r²SCAN predicts that In₃La₂Zn₅ (Ibam, orthorhombic) has a volume per atom of 22 Å3/atom.
r2SCAN+U gives VPO₄·H₂O (C2/c, monoclinic) a magnetisation μ_0M of 0.27 T.
r²SCAN gives Cs3CmSb2O6 (P-3m1) a ΔH_f of -2.1 eV/atom.
r²SCAN gives Gd₂Mn₃S₁₂Sb₄ (P1̄, triclinic) a ⟨V_Bader⟩(Gd) of 16.6 Å^3, a ⟨V_Bader⟩(Mn) of 11.8 Å^3, a ⟨V_Bader⟩(Sb) of 21.8 Å^3 and a ⟨V_Bader⟩(S) of 25.5 Å^3.
r2SCAN+U gives Mg₃₀NiO₃₂Sr (P4/mmm, tetragonal) a hull distance of 43 meV atom⁻¹ and a ρ_calc of 3.76 g/cm³.
r²SCAN predicts that ScMgAg4 (C2/m) has a closest Mg–Ag contact distance of 2.84 angstrom, a NN Ag–Ag separation of 2.88 angstrom and a closest Sc–Ag contact distance of 2.90 angstrom.
r²SCAN predicts that CuHfPd₂ (P4/mmm, tetragonal) has a volume-specific absorption cross-section σ_abs/V of a small sphere in H₂O (400–700 nm) of 14 μm²/μm³ and a volume-specific absorption cross-section σ_abs/V of a small sphere in H₂O (700–1350 nm) of 7.2 μm²/μm³.
r²SCAN predicts that Ag₄MgZn₄ (I4/mmm, tetragonal) has an unscreened Drude plasma frequency ħω_p of 8.49 eV, a smallest principal Drude plasma energy ħω_p of 8.20 eV, a lowest-energy plasmon of 9.11 eV, a negative of the ratio of the real to the imaginary part of the permittivity at 633 nm of 1.8, an α_s (opaque sample) of 18 % and a visible light transmission (VLT) through a 10 nm film of 28 %.
r2SCAN+U gives trirutile CoO₆Ta₂ a Neel temperature of 0.82 K, a molecular-field ordering temperature of 11 K and an asymptotic Curie temperature of -8.5 K. Experiment gives it a Néel temperature of 6.6 K.
r²SCAN predicts that Ga₂Nb₂Ta (P4/mbm, tetragonal) has a volume per atom of 17 Å3/atom.
r²SCAN predicts that AgGa₂Sn (C2/c, monoclinic) has a bandgap calculated with spin–orbit coupling (SOC) of 0.00 eV.
r2SCAN+U predicts that ferrobustamite (Ca₅FeO₁₈Si₆) has a C45 of -0.6 GPa, a C46 of 0.2 GPa and a C56 of 1.2 GPa.
r²SCAN predicts that Al₃CaEuO₇ (P2₁, monoclinic) has a number of electrons in occupied 2p states per O atom of 5.2 and an O 2p-band center vs. VBM (occupied states) of -2.04 eV.
r2SCAN+rVV10 predicts that ClOPa (C2/m, monoclinic) has a net spin moment of 0.0 Bohr magnetons per atom.
r2SCAN+rVV10 predicts that CaI₂N₂Sr₃ (Cm, monoclinic) has an electron density-of-states effective mass of 1.2 m0, an effective DOS N_c (T = 300 K) of 3.5e+19 per cm³, a spacing of the two lowest CBs of 0.28 eV, a hole effective mass of 18 m0, a m*_DOS,h of 21 m0 and an effective DOS N_v (T = 300 K) of 2.4e+21 per cm³.
r²SCAN gives Ge₃LaSr (Cmcm, orthorhombic) a La quadrupolar coupling magnitude of 22.8 MHz and a highest nuclear quadrupole resonance frequency of lanthanum of 4.87 MHz.
r2SCAN+rVV10 predicts that S₂Ti (R3̄m, rhombohedral) has an electron effective mass of 0.62 m0. Measurements on S2Ti (C6 (CdI2 type), P-3m1) find an electron mass of 1.5 m_e (9e+20 carriers per cm³, 298 K, n-type, slightly Ti-rich).
r²SCAN gives PdSb₄Si₂Ti₈ (I4̄2m, tetragonal) a ⟨V_Bader⟩(Ti) of 11.8 Å^3, a ⟨V_Bader⟩(Pd) of 21.1 Å^3, a ⟨V_Bader⟩(Si) of 19.4 Å^3 and a ⟨V_Bader⟩(Sb) of 27.7 Å^3.
r2SCAN+rVV10 gives C₁₆H₃₂O₄ (P1̄, triclinic) a ∂E_g/∂p of -9.2 meV/GPa, a calculated hydrostatic deformation potential of the gap (dE_g/dlnV) of 0.10 eV, a calculated logarithmic volume derivative of the minimum direct bandgap of 0.19 eV and an incompressibility K of 11.0 GPa.
r²SCAN predicts that O₁₂Y₄Zr₃ (P1, triclinic) has a B_0 of 176 GPa.
r²SCAN gives As₄Co₄Hf₂Zr (Pm, monoclinic) a plasma frequency of 1.08 eV, an rms band velocity at the Fermi level of 1.53 ×10⁵ m/s, an electrical resistivity times electron MFP of 67.0 ×10⁻¹⁶ Ω m², a smallest intraband plasma frequency of 0.64 eV, a maximum Drude plasma frequency of 1.31 eV and a figure of merit ρλ along the optimal transport axis of 49.3 ×10⁻¹⁶ Ω m².
r²SCAN gives MgZn₂Zr₆ (C2/m, monoclinic) a closest Mg–Zn contact distance of 2.68 angstrom, a closest Zr–Zn contact distance of 2.88 angstrom and a NN Zr–Zr separation of 3.00 angstrom.
r²SCAN gives Zr2Pd3Au (P4mm) an absorptive part of the interband relative permittivity at 3 eV of 15 and an absorptive part of the interband relative permittivity at 5 eV of 12.
r²SCAN predicts that PdSb₂Sc₆ (P6̄2m, hexagonal) has a plasma frequency of 2.23 eV, an rms band velocity at the Fermi level of 2.46 ×10⁵ m/s, an electrical resistivity times electron MFP of 25.6 ×10⁻¹⁶ Ω m², a smallest intraband plasma frequency of 1.47 eV, a maximum Drude plasma frequency of 3.25 eV and a figure of merit ρλ along the optimal transport axis of 12.8 ×10⁻¹⁶ Ω m².